SnCl₃Br (#31), under 1.5 GPa pressure by r2SCAN+D3(BJ) => average volume per atom 28.7 Å3/atom
ordered Zn₀.₅Cd₀.₅Se (#156), (2,2) superlattice by r2SCAN => average volume per atom 25.7 Å3/atom
Mo₂InTlO₈ (#164) by SevenNet-0 (machine-learned potential) => average volume per atom 19.7 Å3/atom
L12 Pt₃Cr, (001) plane strained biaxially by +1.5% by LAK => average volume per atom 15.6 Å3/atom; vs experimental value: unstrained Pt3Cr (Pm-3m): volume 14.52 Å³/atom (diffraction)
Cu2HgSnTe4 (I-42m), +2.25% biaxial strain in the (001) plane by SOGGA => average volume per atom 29.5 Å3/atom
Sc2O2S (P-3m1) by r2SCAN => average volume per atom 13.6 Å3/atom; vs experimental value: Sc2O2S (P63/mmc): volume 13.43 Å³/atom (diffraction)
Co₃VSi₄ (#146) by r2SCAN => average volume per atom 11.3 Å3/atom
TiAuB (P-3m1) by MACE-MPA-0 (machine-learned potential) => average volume per atom 13.6 Å3/atom
PtNa₂S₂ (#71) by WC => average volume per atom 20.0 Å3/atom
chalcopyrite silver indium telluride by revTPSS => average volume per atom 33.8 Å3/atom; vs experimental value: volume 33.02 Å³/atom (diffraction)
ordered Rb₀.₂₅K₀.₅Na₀.₂₅Br (#10), (001) plane strained biaxially by +1.5% by PBEsol => average volume per atom 34.7 Å3/atom
WNa₂O₂F₄ (#12) by r2SCAN+D3(BJ) => average volume per atom 14.5 Å3/atom; vs experimental value: WNa2O2F4 (Pbcn): volume 13.99 Å³/atom (diffraction)